{"compound": "Ca4Ba3H12BrCl (10-10) surface", "space_group": "P-6", "method": "r2SCAN", "specific surface energy [J m⁻²]": 0.4}
{"compound": "NbSc3N4", "space_group": "P63/mmc", "method": "r2SCAN", "modulus of rigidity [GPa]": 185, "modulus of elasticity [GPa]": 444}
{"compound": "Rb8Hg4AlVSi2Te16", "space_group": "P-42m", "method": "r2SCAN+rVV10", "theoretical density [g/cm^3]": 5.51, "decomposition energy (negative if stable) [meV atom⁻¹]": 43, "energy of cohesion [eV atom⁻¹]": 2.81}
{"compound": "CsGaS2-mC16", "space_group": "C2/c", "method": "r2SCAN", "mean atomic volume [Å³ per atom]": 32, "expt.": "volume 30.83 Å³/atom (diffraction)"}